Calculations on Cd3Zn3SSe5 (P3m1) with LAK (remark: doubtful: it includes the strain energy of another functional's geometry) yield a heat of formation of -0.87 eV atom⁻¹.
With PBE, we obtain for Sn3C2Ge (I-4m2) a heat of formation of 0.71 eV atom⁻¹.
Calculations on ScGaN2 (P3m1) with GW (G₀W₀@PBE) yield a theoretical energy band gap of 2.76 eV.
With r2SCAN, we obtain for Li2FeTe2 (P-4m2) (+1% biaxial strain in the (001) plane, other dimensions held) (remark: not the ground state) a largest atomic spin magnetic moment of 3.488 μ_B.
Calculations on AgH4GaO4 (P2/m) (at 3 GPa) with PBE+D3(BJ) yield a directionally averaged hole effective mass (harmonic mean) of 2.250 m_e.
Calculations on MgSc2Si2O8 (P-3c1) with MACE-MPA-0 (machine-learned potential) yield a Hill shear modulus of 27.68 GPa, a Hill-averaged Young's modulus of 75.73 GPa, an elastic constant C11 of 135.4 GPa, an elastic constant C12 of 68.94 GPa, an elastic constant C13 of 79.56 GPa and an elastic constant C33 of 133.2 GPa.
Calculations on SbNbO4 (Cmmm) with PBEsol yield a heat of formation of -1.98 eV atom⁻¹.
With PET-OMat-S (machine-learned potential), we obtain for Pb5SSe4 (R-3m) a bulk modulus B of 45 GPa.
Calculations on manganese(II) telluride (P63/mmc) (at 1 GPa) with LDA yield a theoretical energy band gap of 0.00 eV. Experimentally, MnTe (NiAs type, P63/mmc) at ambient pressure has a band gap of 1.3 eV.
With PET-OMat-S (machine-learned potential), we obtain for K4PtNi (R-3m) (uniaxial [1-100] strain of +1%) a cell volume per atom of 38.5 Å^3/atom.
With LAK, we obtain for Ag5InPO6 (P312) a N(E) within ~0.4 eV of E_F of 0.151 states/eV per atom.
With LDA, we obtain for EuCu (Pm-3m) (remark: doubtful) a N(E) within ~0.2 eV of E_F of 1.454 states/eV per atom and a spin polarization near the Fermi level of 46.07 %.
Calculations on a 2D sheet of WMoSe4 with HSE06 (remark: doubtful: the k-points may have missed a band edge, or a crossing of bands) yield an ionization energy of 5.39 eV.
Calculations on Fe4Co3Ni (P4/mmm) (uniaxial [110] strain of +0.5%) with EAM (force field) yield a cell volume per atom of 11.4 Å^3/atom.
Calculations on anhydrous lithium hydroxide (P4/nmm) ((001) in-plane biaxial strain of -1%) with PBE+D3(BJ) yield an ε_zz (z normal to the (001) plane) of 1.064 %.
Calculations on WMoS2Se2 (P-6m2) with GLLB-SC yield a theoretical energy band gap of 0.74 eV. In the lab, WMoS2Se2 (alloy, P63/mmc) shows an optical gap of 1.74 eV (nanostructure, UV-Vis absorbance).
With r2SCAN, we obtain for titanium monosilicide (Cmmm) (under biaxial strain of +4.5% in the (010) plane, other dimensions fixed) a N(E) within ~0.2 eV of E_F of 0.523 states/eV per atom.
Calculations on TaNbC (P-3m1) ((11-20) in-plane biaxial strain of -0.75%) with PET-OMat-S (machine-learned potential) yield a lowest zone-center optical phonon frequency (negative if imaginary) of 57.47 cm-1.
Calculations on CaRuO3 (I4/mcm) with PBEsol yield a N(E) within ~0.2 eV of E_F of 0.726 states/eV per atom, a spin polarization near the Fermi level of -28.32 % and a largest atomic spin magnetic moment of 0.176 μ_B.
Calculations on MgPbO2 (Amm2) ((010) in-plane biaxial strain of -1%) with PBEsol yield a directionally averaged hole effective mass (harmonic mean) of 0.675 m_e, a ΔE vs. the undeformed cell of 2.244 meV per atom and an average in-plane stress (tensile positive) of -2.244 GPa.
With HSE06, we obtain for ScInAl2N4 (P2/m) ((001) in-plane biaxial strain of +2%) a theoretical E_g^dir of 2.964 eV.
With LDA, we obtain for ZrPtSi (F-43m) (remark: without LO-TO splitting) a top zone-centre optical mode of 269 cm-1.
Calculations on TiNbN2 (P4/mmm) (shear strain of +3% between the [110] and [001] directions) with PET-MAD-S 1.6 (machine-learned potential) yield a ΔE vs. the undeformed cell of 2.118 meV per atom and a shear stress of 2.142 GPa.
With PBEsol, we obtain for Nb2S5 (I4/mmm) (at 7.5 GPa) a theoretical energy band gap of 0.00 eV.
Calculations on MnFe2CoNi8 (P4/mmm) with PBE yield a heat of formation of -0.08 eV atom⁻¹.
Calculations on TaSiC2 (P63mc) with PBE yield a heat of formation of 0.07 eV atom⁻¹.
With PBE, we obtain for SnCSi6 (R3m) ((0001) in-plane biaxial strain of +1%) an ε_zz (z normal to the (0001) plane) of -0.491 %.
With PBE, we obtain for Sr3Zr3In2N2 (P-4m2) ((001) in-plane biaxial strain of -2.4%) a N(E) within ~0.2 eV of E_F of 0.520 states/eV per atom.
Calculations on ReSTe (P-3m1) with PBE+D3(BJ) yield a N(E) within ~0.4 eV of E_F of 0.718 states/eV per atom.
With HSE06@PBE, we obtain for In3GaSe4 (P3m1) (-3% biaxial strain in the (0001) plane) a theoretical E_g^dir of 1.568 eV.
With PET-OMAD-S (machine-learned potential), we obtain for InYAlN3 (Cm) a Hill shear modulus of 47.88 GPa, a Hill-averaged Young's modulus of 128.3 GPa, a Poisson's ratio from the Hill-averaged bulk and shear moduli of 0.340, a longitudinal acoustic velocity (polycrystalline average) of 6.083 km s⁻¹, an isotropic aggregate V_S of 2.999 km s⁻¹ and an elastic Debye temperature θ_D of 414.2 K.
With LDA, we obtain for Au2In2SSe3 (C2) a crystallographic density D_x of 7.650 g/cm^3, a mean nearest-neighbour (NN) spacing of 2.453 angstrom, a cell parameter a of 12.07 angstrom, a lattice parameter b of 6.029 angstrom, a c of 5.977 angstrom and a β (conventional cell) of 117.0 °.